DFT results

compound & space group & case & method & remark & result & lab value \\
\hline
triclinic Ag$_{8}$Cd$_{15}$Ga$_{8}$GeS$_{32}$ & No. 1 & (01$\bar{1}$) face & r²SCAN & - & surface energy 0.3 J/m² & - \\
Zr4CN & Imma & - & r²SCAN & - & density 6.43 g/cm³; energy above competing phases 42 meV/atom; cohesive energy 6.89 eV/atom; states at Fermi level 0.41 per eV per atom & - \\
monoclinic MnNb$_{2}$Te$_{6}$ & No. 12 & - & r²SCAN & the magnetic order is undecided & largest atomic moment 3.54 μB; magnetisation 0.00 T; size of the spin polarisation at Fermi level 0.00 %; lead of parallel spins over the best other order -1 meV per magnetic atom & - \\
rhombohedral TaW$_{4}$ & No. 166 & - & r²SCAN & - & density 18.75 g/cm³; energy above competing phases 2 meV/atom; cohesive energy 8.05 eV/atom; states at Fermi level 0.35 per eV per atom & - \\
tetragonal CeO$_{8}$PbV$_{2}$(100) slab & I-4m2 & - & PET-MAD, on structures that it relaxed and DFT didn't & on (100), with the saddle 0.05 eV below the gas & barrier to splitting gaseous CH4 by a learned potential, which relaxed the structures 0.00 eV & - \\
perovskite KTaO$_{3}$ & - & - & HSE & - & calculated least direct gap 4.25 eV & smallest direct gap 4.35 eV (single crystal, spectroscopic ellipsometry) \\
cubic Ti$_{6}$InBi & No. 200 & (201) face & r²SCAN & - & work function 4.0 eV & - \\
tetragonal LaMnC & No. 129 & - & r²SCAN+rVV10 & - & density 6.55 g/cm³; energy above competing phases 50 meV/atom; cohesive energy 5.32 eV/atom; states at Fermi level 0.65 per eV per atom & - \\
Sc2Zr & C2/m & - & r²SCAN+rVV10 & - & density 4.17 g/cm³; energy above competing phases 8 meV/atom; cohesive energy 4.80 eV/atom; states at Fermi level 0.81 per eV per atom & - \\
forsterite (Mg$_{2}$SiO$_{4}$) & - & - & HSEsol & - & calculated least direct gap 6.71 eV; density 3.29 g/cm³; energy above competing phases -24 meV/atom & band gap 8.8 eV (forsterite, 298 K, approximate value), density 3.22 g/cm³ (olivine) \\
Mg2GaAsN4 & Pmn21 & - & HSE & - & net moment 0.0 μB per atom & - \\
tetragonal CaTiO$_{3}$ perovskite & - & - & r²SCAN+rVV10 & - & energy of formation -3.5 eV per atom & CaTiO3 (Pnma): formation enthalpy -1660.6 kJ/mol (298 K) \\
rhombohedral Pb$_{3}$FeSn$_{12}$Te$_{16}$ & No. 160 & (02$\bar{2}$1) face & r²SCAN+rVV10 & - & surface energy 0.3 J/m² & - \\
orthorhombic Mg$_{5}$ZnN$_{4}$ & No. 59 & - & HSE & - & calculated least direct gap 2.13 eV & - \\
K2CuVSe4 & Fddd & - & r²SCAN & - & electronic permittivity by r2SCAN 5.44 & - \\
cubic Sc$_{4}$Sn$_{3}$ & No. 220 & - & GGA-PBEsol & - & calculated band gap 0.0 eV & - \\
GeAs2Te4 & R-3m & - & r²SCAN+rVV10 & - & shear modulus 28 GPa; Young's modulus 69 GPa & - \\
Mg4ZnSe5 & P21 & - & r²SCAN & - & density 3.62 g/cm³; energy above competing phases 8 meV/atom; cohesive energy 3.44 eV/atom & - \\
trigonal SrMn$_{2}$F$_{6}$ & No. 162 & - & r²SCAN+U & - & calculated band gap 3.5 eV & - \\
rhombohedral ZnHfO$_{3}$ & No. 148 & - & r²SCAN & - & density 8.41 g/cm³; energy above competing phases 114 meV/atom; cohesive energy 6.09 eV/atom & - \\
SrAl2SiO3N2 & P212121 & (111) surface & r²SCAN & may be polar & surface energy 1.5 J/m² & - \\
orthorhombic ZrBi & No. 63 & (010) face & DFT-LDA & - & work function 4.5 eV & - \\
Th5Si4 & P41212 & - & r²SCAN & - & mean energy of a set of vacancies 1.42 eV & - \\
FeNi4Pt4 & I4/mmm & - & r²SCAN & - & energy of formation -0.2 eV per atom & - \\
MgSbF5 & P21/c & Sn on Mg's site & r²SCAN, against HSE06's band edges & - & defect's donor level, below the conduction-band bottom 3.47 eV; defect's deepest level, from the nearer band edge 2.13 eV & - \\
orthorhombic ScSbTe$_{3}$ & No. 62 & neutral Sb vacancy (V$_{\mathrm{Sb}}$), antimony-rich environment & r²SCAN+rVV10 & - & defect formation energy 1.6 eV & - \\
MgAl$_{2}$O$_{4}$ spinel & No. 227 & (100) face & r²SCAN & - & adsorption energy of H2O on a metal or metalloid ion -0.74 eV; adsorption energy of NH3 on a metal or metalloid ion -0.87 eV; adsorption energy of H2O on a metal or metalloid ion less that of NH3 0.13 eV & - \\
orthorhombic IrGe & No. 62 & - & r²SCAN & - & energy of the cheapest swap of two unlike atoms 2.89 eV & - \\
tetragonal Hf$_{2}$MoTl & No. 123 & elements: metals & GGA-PBEsol & - & energy of the cheapest swap of two unlike atoms 1.41 eV & - \\
orthorhombic perovskite MgTiO$_{3}$ & No. 62 & - & r²SCAN & - & calculated least direct gap 2.87 eV & MgTiO3 (geikielite, R-3): band gap 3.7 eV \\
Ta2MnFe3 & P63/mmc & - & r²SCAN & - & shear modulus 103 GPa; Young's modulus 260 GPa & - \\
tetragonal LaZn$_{2}$PN$_{4}$ & No. 121 & - & r²SCAN & - & shear modulus 80 GPa; Young's modulus 206 GPa & - \\